| compound | symmetry | case | method | result | lab value |
|---|---|---|---|---|---|
| sphalerite (ZnS) | - | -1.6% uniaxial strain along [110] | Stillinger-Weber (force field) | energy relative to the unstrained cell 1.135 meV/atom; uniaxial stress, positive in tension -1.256 GPa | - |
| Pb$_{2}$Cd$_{2}$SnTe$_{5}$ | R3m | +1.5% biaxial strain in the (0001) plane, other dimensions held | PBEsol | energy relative to the unstrained cell 4.143 meV/atom; mean in-plane stress, positive in tension 1.519 GPa | - |
| MgZn2O3 | P3m1 | P3m1 order with 17% unlike pairs | MACE-MPA-0 (machine-learned potential) | volume 12.3 Å³ per atom | - |
| InCsI4 | Cmmm | - | PET-MAD-S 1.6 (machine-learned potential) | formation energy -1.10 eV per atom | - |
| Na$_{3}$BiO$_{4}$ | Cmmm | -2.4% biaxial strain in the (001) plane | PBEsol | volume 12.6 Å³ per atom | unstrained Na3BiO4 (P2/c): volume 13.08 Å³/atom (diffraction) |
| SnGeTe2 | Pmn21 | - | rVV10 | formation energy -0.17 eV per atom | - |
| fcc Au | - | - | PBEsol | elastic constant C44 35.41 GPa; Poisson's ratio (Hill average) 0.435; longitudinal speed of sound in a polycrystal 3.283 km/s; transverse speed of sound in a polycrystal 1.116 km/s; elastic Debye temperature 147.0 K | C44 42 GPa (fcc), Poisson's ratio 0.44 (293 K), longitudinal speed of sound 3316 m/s, transverse speed of sound 1200 m/s (293 K, hard-drawn), Debye temperature 165 K (compiled low-temperature limit) |
| IrCu$_{2}$Ni | P3m1 | - | PBE | magnetic moment 0.19 μB per atom | - |
| V$_{6}$AlSb | Pm$\bar{3}$ | - | PBEsol | density of states within about 0.2 eV of the Fermi level 1.517 states/eV per atom | - |
| Pb4SnSe5 | I4/mmm | - | GFN1-xTB (tight binding) | volume 25.2 Å³ per atom | - |
| Y2PdInSn4 | P4/mmm | -1.5% uniaxial strain along [110] | PBEsol | lattice constant a 4.581 Å; lattice constant c 8.688 Å; density 7.961 g/cm³; mean distance to the nearest neighbour 3.100 Å; shortest distance from Y to its first shell of neighbours 3.065 Å; longest distance from Y to its first shell of neighbours 3.273 Å | - |
| Re$_{3}$B | Cmcm | - | PET-OMat-S (machine-learned potential) | formation energy -0.20 eV per atom | - |